Computed values

* rock salt HfN: WC density of states within about 0.4 eV of the Fermi level 0.299 states/eV per atom, shear modulus (Hill average) 163.8 GPa, Young's modulus (Hill average) 412.7 GPa, elastic constant C11 614.0 GPa, elastic constant C12 122.8 GPa, elastic constant C44 124.2 GPa; vs measured: shear modulus = 141 GPa (isotropic average), Young's modulus = 530 GPa (fcc), C11 = 679 GPa (295 K, neutron scattering), C12 = 119 GPa (295 K, neutron scattering), C44 = 150 GPa (rock salt)
* Sn2GeSi (space group P3m1), neutral Sn-on-Ge antisite (next to 1 Ge and 3 Sn), 32-atom cell: WC density of states within about 0.4 eV of the Fermi level 0.134 states/eV per atom
* Ti3NiSi4 (space group Pm, #6), germanium on the silicon site (Ge_Si) (10-fold site), 25% Ge doping: PBE density of states within about 0.4 eV of the Fermi level 0.546 states/eV per atom
* Nb2VSi6 (space group C222, #21), neutral niobium-site vacancy (v_Nb), 36 atoms/cell: LDA density of states within about 0.4 eV of the Fermi level 0.358 states/eV per atom
* NiPt7 (space group Fmmm, #69), closely spaced impurity pair: PBEsol density of states within about 0.4 eV of the Fermi level 1.558 states/eV per atom, spin polarisation near the Fermi level -12.95 %, net spin moment of the cell 3.839 μB, largest spin moment on one atom 0.673 μB
* FeW3 (space group Fm-3m, #225): PBEsol density of states within about 0.4 eV of the Fermi level 0.755 states/eV per atom, spin polarisation near the Fermi level 25.39 %, shear modulus (Hill average) 118.5 GPa, Young's modulus (Hill average) 312.6 GPa, highest zone-centre vibration of the computed cell 207.3 cm⁻¹, largest spin moment on one atom 1.846 μB
* CuZnO2 (space group P3m1): r2SCAN density of states within about 0.4 eV of the Fermi level 0.753 states/eV per atom
* TiV2MoSi8 (space group Pmm2): PBE density of states within about 0.4 eV of the Fermi level 0.509 states/eV per atom
* MoSeTe (space group Pm): PBE density of states within about 0.4 eV of the Fermi level 0.353 states/eV per atom
* Co2Al5 (space group P6_3/mmc, #194), zinc on the aluminum site (Zn_Al) (next to 10 Al and 3 Co), 1/20 substitution: LDA (remark: doubtful: the average over energy may be far from the value at the Fermi level itself, and can even change the other way) density of states within about 0.4 eV of the Fermi level 0.363 states/eV per atom
* zeta-Nb4C3, neutral interstitial nitrogen atom (N_i), 28 atoms/cell: PBEsol density of states within about 0.4 eV of the Fermi level 0.321 states/eV per atom
* Ge7C (space group P3m1, #156): LDA (remark: doubtful) density of states within about 0.4 eV of the Fermi level 0.128 states/eV per atom
* Si8C7Ge (space group Pm, #6): rVV10 density of states within about 0.4 eV of the Fermi level 0.077 states/eV per atom
* Cu2SSe (space group P3m1), neutral S vacancy (site 2 of 3), 36-atom cell: LDA density of states within about 0.4 eV of the Fermi level 0.415 states/eV per atom
* WMoGe2Si2 (space group P4mm, #99), neutral molybdenum-site vacancy (V_Mo), 24 atoms/cell: PBEsol density of states within about 0.4 eV of the Fermi level 0.231 states/eV per atom
* HfMoN2 (space group P3m1, #156), neutral nitrogen-site vacancy (V_N), 36 atoms/cell: PBE density of states within about 0.4 eV of the Fermi level 0.453 states/eV per atom